First-principles data

1. In in P63/mmc: PBEsol (remark: doubtful) density of states within about 0.2 eV of the Fermi energy 0.445 states/eV per atom, ⟨vF⟩ 12.13 10⁵ m/s
2. Hf2VSe6, sheet, +1.2% biaxial strain in its plane: PBEsol (remark: doubtful) density of states within about 0.2 eV of the Fermi energy 0.627 states/eV per atom, max. atomic spin moment ms 0.002 μB, strain energy 13.91 meV/atom, spin polarization P close to the Fermi level 84.43 %
3. Mg4S2SeTe in P3m1, no. 156: PET-OMat-S (machine-learned potential) bulk modulus 45 GPa
4. CrMoC2 (chromium molybdenum carbide) in R-3m, no. 166, under biaxial strain of -2% in the (0001) plane: PBE out-of-plane strain normal to (0001) 2.076 %
5. 3C-SiC, biaxially strained by +2% in the (111) plane, cell otherwise fixed: PBE lowest optical phonon frequency at Γ (imaginary shown as negative) 733.7 cm^-1, average electronic part of the relative permittivity 7.108, zero-frequency electronic refractive index (directional average) 2.666, Δn (ne − no) -0.034 [measured: unstrained SiC (3C, F-43m): electronic permittivity = 6.52 (300 K); unstrained SiC (6-layer polytype, P63mc): size of the birefringence = 0.043 (at 589 nm, Thibault's sodium-light value); unstrained SiC (β, F-43m): refractive index = 2.63 (at 589 nm)]
6. Sn5CdO6 (tin cadmium oxide) in Pmm2, no. 25: PBE+D3(BJ) ΔEf -1.3 eV/atom
7. SrAg2ZrTe4 in Cmm2: PBE lowest optical phonon frequency at Γ (imaginary shown as negative) 39.90 cm^-1
8. GaAlO3 (gallium aluminum oxide) in R3c, no. 161: PBEsol electron band mass 0.33 m0
9. intermetallic Li2Mg4CoAu in R-3m, no. 166, -2.4% axial strain in the [0001] direction: r2SCAN density of states within about 0.2 eV of the Fermi energy 0.501 states/eV per atom
10. Rb2PbO3 (rubidium lead oxide) in Cmcm, no. 63: LAK electron band mass 0.47 m0
11. CuO in P63mc: PET-OMat-S (machine-learned potential) (remark: without LO-TO splitting) highest Γ-point phonon frequency 456 cm^-1 [measured: CuO (monoclinic tenorite, C2/c): highest zone-centre phonon = 633.5 cm⁻¹ (powder, in situ Raman)]
12. MoV3O8 (molybdenum vanadium oxide) in C2/m, no. 12: r2SCAN ΔEf -2.5 eV/atom
13. TiW2NbO8 (titanium tungsten niobium oxide) in Pmmm, no. 47: MACE-MPA-0 (machine-learned potential) (remark: doubtful: it relaxed to a cell whose proportions differ from the given one's by over 8%) lowest optical phonon frequency at Γ (imaginary shown as negative) -154.4 cm^-1
14. CuZnO2 (copper zinc oxide) in P4/mmm, no. 123: PBE+U+D3(BJ) density of states within about 0.2 eV of the Fermi energy 0.369 states/eV per atom, ⟨vF⟩ 4.651 10⁵ m/s
15. Sr2FeTaO6 (strontium iron tantalum oxide) in P4/mmm, no. 123, +0.5% axial strain in the [100] direction: PBEsol mean atomic volume 12 Å³ per atom [measured: unstrained Sr2FeTaO6 (P21/c): volume = 12.57 Å³/atom (diffraction)]
16. LaScNb2O8 (lanthanum scandium niobium oxide) in I-4, no. 82, +1.5% axial strain in the [001] direction: PBEsol ⟨ε⊥⟩ -0.327 %
17. VWCN in Pmm2, no. 25, P = 4 GPa: PBE mean atomic volume 10 Å³ per atom
18. intermetallic CoAu2Ag in C2/m, no. 12, +0.8% axial strain in the [100] direction: PBEsol magnetic moment 0.4 μB per atom
19. Sn2Si4CGe5 in P3m1: PBE ΔEf 0.4 eV/atom
20. Si2GeO6 in C222, no. 21, under biaxial strain of -2.4% in the (001) plane: PBE0@PBE calculated minimum direct energy gap 7.330 eV
21. Bh CoPt in P-6m2: revTPSS magnetic moment 1.1 μB per atom [measured: CoPt (L1_0, P4/mmm): saturation moment per atom = 0.95 μB (sample only partially ordered, neutron diffraction)]
22. NaSnO3 in P4mm: PBEsol ΔEf -1.2 eV/atom
23. BaAl2TiO6 in Imm2: LDA calculated minimum direct energy gap 2.034 eV
24. CdHg5Te6 (cadmium mercury telluride) in C2, no. 5, under biaxial strain of +3% in the (001) plane: PBE calculated minimum direct energy gap 0.759 eV